Compound & Symmetry & System & Theory & Remark & Result & measured \\
\hline
CaPdO$_2$ & P4/mmm, tetragonal & - & DFT (PBEsol) & - & density 5.921 g/cm³; nearest-neighbor distance averaged over all atoms 2.135 Å; a 4.000 Å; lattice constant c 3.128 Å; average distance from the Ca site to its 4 nearest neighbors 2.539 Å & - \\
ScCuS2 & P3m1 & -0.8% uniaxial strain along [0001] & DFT (PBEsol) & - & a 3.710 Å; lattice constant c 5.870 Å; density 4.096 g/cm³; nearest-neighbor distance averaged over all atoms 2.320 Å; shortest S nearest-neighbour distance 2.240 Å; largest S–ligand distance in the first coordination shell 2.525 Å & unstrained ScCuS2 (P3m1): a = 3.733, c = 6.098 Å (diffraction) \\
HfZrO$_4$ & Pmmn, orthorhombic & +1% [100] uniaxial strain & DFT-LDA & - & elastic strain energy 0.803 meV atom⁻¹; σ (uniaxial, tension positive) 2.602 GPa & - \\
SrPb$_2$Zr$_2$Nb$_2$O$_{12}$ & R$\bar{3}$m, rhombohedral & - & DFT (PBE) & - & electron band mass 0.54 mₑ & - \\
Cs$_3$AgO & P6$_3$/mmc, hexagonal & - & MACE-MPA-0+D3(BJ) (machine-learned potential) & - & minimum optical phonon frequency ω$_{min}$ at the Γ point (imaginary modes negative) 22.96 cm⁻¹ & - \\
TiPtSi$_2$ & Pmmm, orthorhombic & - & r2SCAN meta-GGA & - & volume 14 Å³ per atom & - \\
Al$_2$TaVO$_8$ & P2, monoclinic & - & DFT (PBE) & - & volume 10 Å³ per atom & - \\
Heusler FeCo2In & Fm-3m & +2% uniaxial strain along [111] & TPSS & doubtful & electronic DOS in a window of about ±0.2 eV centered on the Fermi energy 0.326 states/eV per atom; spin polarization near E$_F$ 25.11 % & - \\
GaS & - & sheet & DFT (PBEsol) & without LO-TO splitting & highest phonon wavenumber at q = 0 (without LO–TO splitting) 361 cm⁻¹ & - \\
PbMg$_5$S$_3$Se$_3$ & Cm, monoclinic & at p = 2 GPa & DFT (PBEsol) & - & volume 25 Å³ per atom & - \\
phenacite-type Ge$_3$N$_4$ & - & (0001)-plane biaxial strain: -3% & DFT (PBEsol) & - & volume 12 Å³ per atom & - \\
cubic GeTe & - & - & PBE0 & - & calculated band gap E$_g$ 0.0 eV & GeTe (R3m): optical gap 0.5 eV \\
Gd$_2$O$_2$S & I4/mmm, tetragonal & - & DFT (PBEsol) & - & volume 17 Å³ per atom & Gd2O2S (P-3m1): volume 17.15 Å³/atom (293 K, diffraction) \\
MgSbBiS & P4/nmm, tetragonal & at p = 3 GPa & LAK & - & electronic DOS in a window of about ±0.2 eV centered on the Fermi energy 0.128 states/eV per atom & - \\
La8N4O3Se3 & Pm & - & DFT (PBEsol) & - & average distance from the O site to its 5 nearest neighbors 2.652 Å & - \\
A15 Nb3Ge & Pm-3n & - & MACE-MPA-0 (machine-learned potential) & - & ΔE$_f$ -0.3 eV per atom & - \\
Y$_5$Pb$_3$ & P6$_3$/mcm, hexagonal & (10$\bar{1}$0)-plane biaxial strain: +2% & optB86b-vdW & - & electronic DOS in a window of about ±0.4 eV centered on the Fermi energy 0.695 states/eV per atom & - \\
Ru2CoNiSi8 & P4mm & - & DFT (PBE) & - & volume 14 Å³ per atom & - \\
Sr$_2$SbVO$_6$ & Pm, monoclinic & +1% [100] uniaxial strain & DFT (PBE) & - & calculated band gap E$_g$ 0.0 eV & - \\
scheelite HfGeO$_4$ & - & +2.25% [110] uniaxial strain & DFT (PBE) & - & elastic strain energy 4.321 meV atom⁻¹; σ (uniaxial, tension positive) 5.741 GPa & - \\
RuCu2Al6 & I4/mmm & - & PET-OMAD-S (machine-learned potential) & without LO-TO splitting & highest phonon wavenumber at q = 0 (without LO–TO splitting) 318 cm⁻¹ & - \\
TaHf$_2$N$_3$ & P$\bar{6}$m2, hexagonal & - & DFT (PBEsol) & - & density 14.22 g/cm³; nearest-neighbor distance averaged over all atoms 2.239 Å; a 3.008 Å; lattice constant c 8.643 Å; average distance from the Hf site to its 6 nearest neighbors 2.276 Å & - \\
BeO & F-43m & - & PET-OMAD-S (machine-learned potential) & - & isotropic aggregate V$_P$ 11.49 km s⁻¹; aggregate shear-wave velocity V$_S$ 6.861 km s⁻¹; elastic-constant Debye temperature T$_D$ 1189 K & BeO (P63mc): longitudinal speed of sound 12.16 km/s (298 K), transverse speed of sound 7.41 km/s (298 K), Debye temperature 1173 K (approximate) \\
vacancy-ordered double perovskite Cs$_2$HfI$_6$ & - & - & r2SCAN meta-GGA & without LO-TO splitting & highest phonon wavenumber at q = 0 (without LO–TO splitting) 150 cm⁻¹ & - \\